Calculated properties

When NbAg (P-6m2) is calculated with PBEsol, the atomic volume is 17 Å3/atom.
When NiPt (No. 123) (in the unit cell of NiFe) is calculated with PBE, the near-Fermi-level density of states (DOS, window half-width ≈ 0.2 eV) is 1.542 states/eV per atom, the mean Fermi velocity ⟨vF⟩ is 3.261 10⁵ m/s, the spin polarisation near the Fermi level is -18.88 % and the highest spin magnetic moment among all atomic sites is 0.379 Bohr magnetons. Experimentally, unstrained Ni0.5Pt0.5 (alloy, Fm-3m) has an ordered moment of 0.28 μB (for Ni, magnetic diffuse neutron scattering).
When hexagonal diamond Si is calculated with LDA, the minimum optical phonon frequency ω_min at the Γ point (imaginary modes negative) is 95.04 cm^-1.
When low cristobalite (SiO2) (shear strain of +2.25% between the [110] and [001] directions) is calculated with PBE, the minimum optical phonon frequency ω_min at the Γ point (imaginary modes negative) is 68.40 cm^-1.
We ran PET-OMat-S (machine-learned potential) on 4H-BaMnO3 (P63/mmc) (+3% biaxial strain in the (11-20) plane) (remark: not the ground state) and found that its atomic volume is 14 Å3/atom. Experimentally, unstrained BaMnO3 (R-3m) has a volume of 12.93 Å³/atom (diffraction).
We ran SevenNet-l3i5+D3(BJ) (machine-learned potential) on ScLuO3 (No. 156) and found that its atomic volume is 12 Å3/atom.
When Cd3ZnTe4 (P-43m) is calculated with PET-OMat-S (machine-learned potential) (remark: without LO-TO splitting), the ω_max(Γ) is 153 cm^-1.
When Y2InGaS6 (P-6m2) (at 16 GPa) is calculated with PBEsol, the calculated E_gap is 0.6 eV.
We ran PET-MAD-S 1.6 (machine-learned potential) on HfZrNb2O8 (Amm2) and found that its atomic volume is 11 Å3/atom.
We ran r2SCAN on RuAs4 (No. 14) and found that its D_calc is 7.051 g/cm3, its average nearest-neighbour interatomic distance is 2.425 Å, its cell parameter a is 5.050 Å, its lattice constant b is 5.047 Å, its unit-cell parameter c is 7.514 Å and its conventional-cell β is 99.77 degrees.
We ran MACE-MPA-0 (machine-learned potential) on KLaSiS4 (P21/m) (-0.5% uniaxial strain along [100]) and found that its energy difference ΔE with respect to the unstrained lattice is 0.089 meV atom⁻¹ and its stress along the uniaxial loading direction (positive for tension) is -0.213 GPa.
When SnSb2O6 (No. 146) is calculated with PBE+D3(BJ), the effective mass of electrons is 1.30 m_0.
When NbTi3O8 (No. 12) is calculated with revTPSS (remark: doubtful), the near-Fermi-level density of states (DOS, window half-width ≈ 0.4 eV) is 0.336 states/eV per atom and the spin polarisation near the Fermi level is 39.19 %.
We ran LDA on a two-dimensional (2D) nanosheet of Mo3S4Se2 (in-plane εxx = εyy = +1%) (remark: without LO-TO splitting) and found that its ω_max(Γ) is 453 cm^-1.
When W4SeS7 (R3m) (+1% biaxial strain in the (0001) plane) is calculated with HSE06@PBE, the calculated Eg^dir is 2.135 eV.
When ZrS2 (No. 164) is calculated with HSE06@PBE, the calculated Eg^dir is 2.569 eV.
We ran PBE on CdZn5O6 (No. 8) (+2.4% equibiaxial strain in (100)) and found that its cell parameter a is 17.00 Å, its lattice constant b is 3.403 Å, its unit-cell parameter c is 5.506 Å, its D_calc is 5.580 g/cm3, its average nearest-neighbour interatomic distance is 2.023 Å and its shortest Cd nearest-neighbour distance is 2.181 Å.
When Nb3Mo3C4 (P4mm) is calculated with MACE-MPA-0 (machine-learned potential), the bulk modulus B0 is 324 GPa.
When Ba2BiNbO6 (Amm2) is calculated with PBE (remark: without LO-TO splitting), the ω_max(Γ) is 757 cm^-1.
We ran LDA on ZnO (P4/mmm) and found that its atomic volume is 13 Å3/atom. In the lab, ZnO (P63mc) shows a volume of 11.90 Å³/atom (293 K, diffraction).
We ran LDA on MnCoS2 (R-3m) (-2% uniaxial strain along [0001]) and found that its near-Fermi-level density of states (DOS, window half-width ≈ 0.2 eV) is 0.781 states/eV per atom, its mean Fermi velocity ⟨vF⟩ is 3.047 10⁵ m/s, its spin polarisation near the Fermi level is -42.11 % and its highest spin magnetic moment among all atomic sites is 3.609 Bohr magnetons.
We ran PET-OMat-S (machine-learned potential) on HfTiO4 (No. 7) (-1.5% equibiaxial strain in (010)) and found that its atomic volume is 11 Å3/atom.
When Ga3PAs2 (No. 44) (under uniaxial strain of -2.25% in the [001] direction) is calculated with PBE, the atomic volume is 23 Å3/atom.
When Ga7AlAs6Sb2 (No. 6) is calculated with MACE-MPA-0 (machine-learned potential), the minimum optical phonon frequency ω_min at the Γ point (imaginary modes negative) is 48.99 cm^-1.
When cubic LaTiO3 (Pm-3m) (-2.4% biaxial strain in the (001) plane) is calculated with optB88-vdW (remark: doubtful), the energy difference ΔE with respect to the unstrained lattice is 16.28 meV atom⁻¹.
When Ca6MnN5 (No. 193) (in the ferromagnetic phase) is calculated with PBEsol, the atomic volume is 17 Å3/atom.
When SnSi2O6 (No. 21) (under 4 GPa) is calculated with PBE (remark: doubtful), the reciprocal of the direction-averaged inverse hole effective mass is 1.789 m_0.
When alpha-Al2O3 (R-3c) is calculated with GLLB-SC, the effective mass of electrons is 0.42 m_0.
We ran MEAM (force field) on bcc Fe (under uniaxial strain of +2.25% in the [110] direction) and found that its energy difference ΔE with respect to the unstrained lattice is 4.234 meV atom⁻¹ and its stress along the uniaxial loading direction (positive for tension) is 5.119 GPa.
When EuMnSi (No. 62) is calculated with PBE+U, the highest spin magnetic moment among all atomic sites is 6.720 Bohr magnetons.
We ran PBEsol on In2AsP (No. 115) (+2.4% equibiaxial strain in (001)) and found that its energy difference ΔE with respect to the unstrained lattice is 7.070 meV atom⁻¹ and its mean biaxial stress (tension positive) is 1.745 GPa.
When Fe3Si (No. 221) is calculated with PBE, the atomic volume is 11 Å3/atom. Experimentally, Fe3Si (Fm-3m) has a volume of 11.24 Å³/atom (diffraction).